{"compound": "Bi₂Mg₂Ca", "space_group": "P3̄m1", "method": "PET-OMAD-S (machine-learned potential)", "volume [Å³ per atom]": 29, "expt.": "volume = 29.57 Å³/atom (173 K, diffraction)"}
{"compound": "rutile SnO₂", "system": "-1.5% biaxial strain in the (001) plane", "method": "PET-MAD-S 1.6 (machine-learned potential)", "volume [Å³ per atom]": 12, "expt.": "unstrained SnO2 (P42/mnm): volume = 11.91 Å³/atom (diffraction)"}